Ba2CaSc2S6 (No. 15); r²SCAN; V/N: 24 A^3/atom
CaPt4Sn12 (No. 204); r²SCAN; V/N: 25 A^3/atom
Ba3O (P63/mcm); r2SCAN+rVV10; V/N: 43 A^3/atom
AgPdAuSiSe4 (Iba2); rev-vdW-DF2; V/N: 24 A^3/atom
CaCu2NiV2O8(OH)2 (P21); r²SCAN; V/N: 11 A^3/atom
Ag2ZnSiO4 (No. 4); r²SCAN; V/N: 13 A^3/atom; vs experiment: Ag2ZnSiO4 (Pc): volume 12.98 Å³/atom (diffraction)
CaV4O9 (P4/n); r2SCAN+U; V/N: 12 A^3/atom; vs experiment: volume 12.42 Å³/atom (diffraction)
NaSc2PS2 (P-3m1); r2SCAN+rVV10; V/N: 19 A^3/atom
Ca2Sb2Te2S3 (No. 164); HSE06+D3; V/N: 25 A^3/atom
CuNi3O4 (No. 140); r2SCAN+U; V/N: 9 A^3/atom
tetragonal PbTiO3 (P4mm); r2SCAN+rVV10; V/N: 13 A^3/atom; vs experiment: volume 12.62 Å³/atom (298 K, diffraction)
LaMgMnH6 (No. 216); HSE06; V/N: 9 A^3/atom